{"compound": "BKNa2P2", "space_group": "I4/mmm", "method": "diffusion Monte Carlo on cohesion (with LDA's fixed nodes)", "cohesive energy by diffusion Monte Carlo [eV per atom]": 3.12}
{"compound": "Lu3Rb3S4Te2", "space_group": "P-3m1", "method": "r2SCAN+rVV10", "net moment [μB/atom]": 0.00}
{"compound": "matlockite-type BrFPb", "method": "HSE06", "computed least direct gap [eV]": 3.52}
{"compound": "ClFO2", "space_group": "P21/c", "method": "r2SCAN+rVV10", "density [g/cm³]": 2.38, "cohesive energy [eV/atom]": 2.29}
{"compound": "CeTcSi2", "space_group": "Cmcm", "method": "PBE", "energy of formation [eV/atom]": -0.64}
{"compound": "Gd2S3", "space_group": "Pnma", "method": "PBE", "computed band gap [eV]": 0.75, "experimental value": "Gd2S3 (phase not stated): band gap = 2.55 eV"}
{"compound": "CCdO3", "space_group": "R32", "method": "r²SCAN", "density [g/cm³]": 4.90, "energy above competing phases [meV/atom]": 30, "cohesive energy [eV/atom]": 4.92, "experimental value": "CCdO3 (hexagonal, R-3c): density = 5.026 g/cm³"}
{"compound": "BiCrCs5O3", "space_group": "Cmcm", "method": "r²SCAN", "net moment [μB/atom]": 0.00}
{"compound": "BF4Li", "space_group": "I-42m", "method": "r²SCAN", "volume [Å³/atom]": 10.3, "experimental value": "BF4Li (P3121): volume = 12.67 Å³/atom (200 K, diffraction)"}
{"compound": "Rb2Te2", "space_group": "P-62m", "method": "r2SCAN+rVV10", "density [g/cm³]": 3.79, "energy above competing phases [meV/atom]": 31, "cohesive energy [eV/atom]": 2.67}
{"compound": "Fe2TiSi", "space_group": "Fm-3m", "method": "r²SCAN", "bulk modulus [GPa]": 251}
{"compound": "K2CuAuBr6", "space_group": "I4/m", "system": "no spin", "method": "r2SCAN+rVV10", "density [g/cm³]": 4.66, "cohesive energy [eV/atom]": 2.85}
{"compound": "HfMnO4", "space_group": "P2/c", "method": "r2SCAN+U", "net moment [μB/atom]": 0.00}
{"compound": "AsSbSr", "space_group": "P21/m", "method": "r2SCAN+rVV10", "energy of formation [eV/atom]": -0.89}
{"compound": "BrLuS", "space_group": "Pmmn", "method": "r²SCAN", "density [g/cm³]": 5.41, "energy above competing phases [meV/atom]": -18, "cohesive energy [eV/atom]": 5.11, "experimental value": "density = 5.67 g/cm³ (FeOCl type, X-ray density)"}
{"compound": "Fe2NaO4", "space_group": "P2/m", "method": "r²SCAN", "computed band gap [eV]": 0.63}
{"compound": "AsCsRu", "space_group": "P4/nmm", "method": "PBEsol", "volume [Å³/atom]": 26.6}
{"compound": "LiTi2Mn2Al", "space_group": "C2/m", "method": "r²SCAN", "largest atomic moment [μB]": 3.40, "magnetisation [T]": 0.43, "size of the spin polarisation at Fermi level [%]": 15}
{"compound": "CoMnP", "space_group": "P4/nmm", "method": "r2SCAN+rVV10", "largest atomic moment [μB]": 2.15, "magnetisation [T]": 1.14, "size of the spin polarisation at Fermi level [%]": 4, "lead of parallel spins over the best other order [meV per magnetic atom]": 10.6, "experimental value": "CoMnP (Pnma): saturation moment per atom = 1 μB (approximate)"}
{"compound": "N2OSi2", "space_group": "C2/c", "system": "spin-restricted", "method": "r²SCAN", "density [g/cm³]": 4.15, "cohesive energy [eV/atom]": 5.80, "experimental value": "N2OSi2 (sinoite, Cmc21): density = 2.84 g/cm³"}
{"compound": "IrO4Re", "space_group": "Cmmm", "method": "PBEsol", "remark": "the magnetic order is undecided", "net moment [μB/atom]": 0.00}
{"compound": "SrAg2SiSe4", "space_group": "I-42m", "method": "HSE06", "volume [Å³/atom]": 25.4}
{"compound": "CeF6Mg", "space_group": "R-3", "method": "HSE06", "computed least direct gap [eV]": 5.25}
{"compound": "AsCoSb", "space_group": "P21/c", "method": "PBE", "energy of formation [eV/atom]": -0.27}
{"compound": "Ra2BaWO6", "space_group": "Fm-3m", "method": "HSE06", "computed least direct gap [eV]": 4.13, "density [g/cm³]": 8.20, "energy above competing phases [meV/atom]": 14}
{"compound": "OsP2Ti", "space_group": "P21/m", "method": "the learned potential PET-MAD, at its own relaxed structure and not DFT's", "volume in a learned potential, at its own relaxed structure [Å³ per atom]": 14.87, "formation energy in a learned potential, at its own relaxed structures [eV per atom]": -0.761, "energy above rivals in a learned potential, at its own relaxed structures [meV per atom]": 153}
{"compound": "F6HfMn", "space_group": "R-3", "method": "r²SCAN", "bulk modulus [GPa]": 9}
{"compound": "Al4Fe4NiW", "space_group": "Pmmn", "method": "r²SCAN", "largest atomic moment [μB]": 1.13, "magnetisation [T]": 0.00, "size of the spin polarisation at Fermi level [%]": 0.0}
{"compound": "RbBaHfTaO6", "space_group": "P4/nmm", "method": "r²SCAN", "volume [Å³/atom]": 13.9}
{"compound": "CLi4N4", "space_group": "P4/mmm", "method": "r²SCAN", "volume [Å³/atom]": 11.3}
{"compound": "B2BaO8Si2", "space_group": "P-3", "method": "r²SCAN", "density [g/cm³]": 3.61, "energy above competing phases [meV/atom]": 11, "cohesive energy [eV/atom]": 6.56}
{"compound": "AsO6TeTl", "space_group": "Imma", "method": "HSE06", "computed least direct gap [eV]": 2.80}